PBEsol gives MoPt<sub>2</sub>Si<sub>3</sub> (Pmc2<sub>1</sub>) (ε_[001] = -1%, uniaxial) a mean atomic volume of 14.4 A^3/atom. In experiments on unstrained MoPt2Si3 (Pmc21), the volume is 14.57 Å³/atom (293 K, diffraction).

PET-MAD-S 1.6 (machine-learned potential) gives KSrCO<sub>3</sub>F (P-6m2) a mean atomic volume of 16.0 A^3/atom. When KSrCO3F (P-6m2) is measured, the volume is 16.07 Å³/atom (293 K, diffraction).

LDA gives NbZrCN (P4/mmm) a mean atomic volume of 11.3 A^3/atom.

r²SCAN predicts that ZrGeO4 (I-4m2) has a mean atomic volume of 12.5 A^3/atom. Experimentally, ZrGeO4 (I41/a) has a volume of 10.41 Å³/atom (diffraction).

r²SCAN predicts that ordered Hf<sub>0.5</sub>Ti<sub>0.5</sub> (Cm) has a mean atomic volume of 19.9 A^3/atom.

SevenNet-0 (machine-learned potential) gives 8H-zinc monosulfide (ε_[0001] = -1.5%, uniaxial) a mean atomic volume of 20.1 A^3/atom. Experimentally, unstrained ZnS (8-layer polytype, P63mc) has a volume of 19.71 Å³/atom (diffraction).

PBE gives ordered Hf<sub>0.5</sub>Zr<sub>0.5</sub>N (P3m1) a mean atomic volume of 11.9 A^3/atom.

RPBE+D3 gives WZ aluminium arsenide a mean atomic volume of 23.2 A^3/atom. Measurements on AlAs (F-43m) find a volume of 22.67 Å³/atom (diffraction).

LDA gives TiMoSi<sub>2</sub> (Pmm2) (-1.5% (001) biaxial strain) a mean atomic volume of 13.9 A^3/atom.

MACE-MPA-0 (machine-learned potential) gives HgBi<sub>3</sub> (Pm-3m) a mean atomic volume of 30.5 A^3/atom.

rev-vdW-DF2 gives MoReSe<sub>3</sub>Te (P3m1) (pressurized to 3 GPa) a mean atomic volume of 20.4 A^3/atom.

GFN1-xTB (tight binding) gives ordered Sn<sub>0.5</sub>Si<sub>2.5</sub>C (Cm) (+1.5% (001) biaxial strain) a mean atomic volume of 17.4 A^3/atom.

PBE predicts that SnGe2Se3 (I4/mmm) has a mean atomic volume of 24.5 A^3/atom.

PBE predicts that Tl<sub>2</sub>Pb<sub>2</sub>CuO<sub>6</sub> (I4/mmm) (pressurized to 5 GPa) has a mean atomic volume of 14.7 A^3/atom.

PBE+SOC predicts that cubic CsSnI3 (Pm-3m) has a mean atomic volume of 50.2 A^3/atom. As measured, CsSnI3 (Pnma) has a volume of 43.59 Å³/atom (300 K, diffraction).

r²SCAN predicts that In<sub>4</sub>GaAs<sub>3</sub>N<sub>8</sub> (P3m1) has a mean atomic volume of 14.6 A^3/atom.

PBE gives NbZrCrN<sub>3</sub> (I4mm) (+1% (001) biaxial strain) a mean atomic volume of 11.0 A^3/atom.

r2SCAN+rVV10 predicts that Ge<sub>2</sub>SbInTe<sub>5</sub> (P3m1) (ordering with P3m1 symmetry, 30% of pairs unlike) has a mean atomic volume of 29.5 A^3/atom.

PBEsol gives Mo<sub>3</sub>O (P-31c) a mean atomic volume of 13.0 A^3/atom.

PBEsol gives white tin (elemental tin) a mean atomic volume of 27.4 A^3/atom. In the lab, Sn (I41/amd) shows a volume of 27.06 Å³/atom (298 K, diffraction).

PET-MAD-S 1.6 (machine-learned potential) predicts that TeSe (P4/mmm) has a mean atomic volume of 27.4 A^3/atom.

PET-MAD-S 1.6 (machine-learned potential) gives ZrScInC (P-6m2) (-3% (10-10) biaxial strain) a mean atomic volume of 17.6 A^3/atom.

PBEsol predicts that zirconium thallium carbide MAX phase (-1.5% (11-20) biaxial strain) has a mean atomic volume of 17.6 A^3/atom.

rigid-ion Morse (force field) predicts that Mg3ZnO4 (Cmmm) has a mean atomic volume of 9.4 A^3/atom.